PET-OMat-S (machine-learned potential) run on monoclinic In6AlAs5Sb2 (Cm, monoclinic), uniaxially strained by -0.5% along [010] finished: atomic volume = 30.4 A^3/atom
DFT-LDA run on tetragonal CuGeO2 (P4/nmm, tetragonal) finished: atomic volume = 13.5 A^3/atom
PET-OMAD-S (machine-learned potential) run on Hf4CN2 (Cmme), at 5 GPa finished: atomic volume = 13.0 A^3/atom
r²SCAN run on monoclinic Ni3In2Bi2 (C2/m, monoclinic), biaxially strained by +1.5% in the (100) plane finished: atomic volume = 19.8 A^3/atom
GGA-PBEsol run on orthorhombic manganese disulfide (Pnma, orthorhombic), biaxially strained by +0.8% in the (001) plane finished: atomic volume = 15.8 A^3/atom [observed: unstrained MnS2 (Pa-3): volume 18.76 Å³/atom (diffraction)]
PBE+D3(BJ) run on hexagonal BiNbSe4 (P-6m2, hexagonal), biaxially strained by -1.2% in the (0001) plane finished: atomic volume = 23.7 A^3/atom
GGA-PBEsol run on TiMoAl4 (P2/c) finished: atomic volume = 15.5 A^3/atom
GGA-PBEsol run on tetragonal niobium(V) oxide (I4/mmm, tetragonal) finished: atomic volume = 18.7 A^3/atom [observed: Nb2O5 (C2/c): volume 11.91 Å³/atom (diffraction)]
GGA-PBEsol run on cubic cesium (Im-3m, cubic) finished: atomic volume = 108.3 A^3/atom [observed: volume 110.45 Å³/atom (5 K, diffraction)]
PET-MAD-S 1.6 (machine-learned potential) run on YSc2GaN4 (P4/mmm), +1.5% biaxial strain in the (001) plane finished: atomic volume = 12.2 A^3/atom
r²SCAN+D3(BJ) run on orthorhombic Al3B5N8 (Amm2, orthorhombic), P = 6 GPa finished: atomic volume = 9.6 A^3/atom
GGA-PBEsol run on monoclinic ordered In0.5Al1.5O3 (Cm, monoclinic) finished: atomic volume = 10.0 A^3/atom
SevenNet-l3i5 (machine-learned potential) run on orthorhombic calcium sulphate (Pmn21, orthorhombic) finished: atomic volume = 13.7 A^3/atom [observed: CaSO4 (Cmcm): volume 12.72 Å³/atom (diffraction)]
GGA-PBE run on tetragonal ordered SnS0.5Te0.5 (P4/mmm, tetragonal) finished: atomic volume = 29.2 A^3/atom
r²SCAN run on trigonal Al2NP (P3m1, trigonal) finished: atomic volume = 14.9 A^3/atom
r²SCAN+D3(BJ)-ATM run on Y2Ga2AlInN6 (P1), P1 order with 57% unlike pairs finished: atomic volume = 13.6 A^3/atom
MACE-MPA-0 (machine-learned potential) run on AgGaOTe (R3m), at 4 GPa finished: atomic volume = 17.7 A^3/atom
GGA-PBE run on orthorhombic Y2GaSn2As (Amm2, orthorhombic) finished: atomic volume = 24.2 A^3/atom
DFT-LDA run on antiperovskite Na3OCl, biaxially strained by -2% in the (111) plane finished: atomic volume = 16.5 A^3/atom [observed: unstrained Na3OCl (Pm-3m): volume 18.18 Å³/atom (diffraction)]
GGA-PBE run on orthorhombic ordered Mg0.75Zn0.25O (Cmmm, orthorhombic) finished: atomic volume = 9.7 A^3/atom
rVV10 run on rhombohedral GaInNAs (R3m, rhombohedral), P = 3 GPa finished: atomic volume = 18.3 A^3/atom
GGA-PBE run on cubic ordered Si0.5Sn0.5 (Pm-3m, cubic) finished: atomic volume = 21.2 A^3/atom
DFT-LDA run on hexagonal AuCuGa2O4 (P-6m2, hexagonal), P = 9 GPa finished: atomic volume = 10.7 A^3/atom
PET-OMat-S (machine-learned potential) run on tetragonal MgY2Ge2 (P4/mbm, tetragonal) finished: atomic volume = 22.5 A^3/atom
GGA-PBEsol run on cubic Mg4TiSiO8 (F-43m, cubic) finished: atomic volume = 10.0 A^3/atom
GGA-PBE run on cubic AuInPtSn (F-43m, cubic) finished: atomic volume = 20.3 A^3/atom
PET-MAD-S 1.6 (machine-learned potential) run on tetragonal ordered SnZr0.5Ti0.5O3 (P4mm, tetragonal), P = 4 GPa finished: atomic volume = 13.2 A^3/atom
PET-OMAD-S (machine-learned potential) run on TaP (P-6m2) finished: atomic volume = 15.5 A^3/atom
PET-OMat-S (machine-learned potential) run on TiAl2 (Cmmm), +2.25% uniaxial strain along [001] finished: atomic volume = 16.1 A^3/atom [observed: unstrained TiAl2 (Cmmm): volume 16.09 Å³/atom (diffraction)]
SevenNet-l3i5 (machine-learned potential) run on hexagonal Ta2NbP3 (P-62m, hexagonal), P = 4 GPa finished: atomic volume = 17.9 A^3/atom
GGA-PBEsol run on monoclinic Na4AgAlSn2 (C2/m, monoclinic), uniaxially strained by -1% along [001] finished: atomic volume = 25.8 A^3/atom
GGA-PBEsol run on R8 germanium finished: atomic volume = 20.6 A^3/atom [observed: Ge (Fd-3m): volume 22.63 Å³/atom (298 K, diffraction)]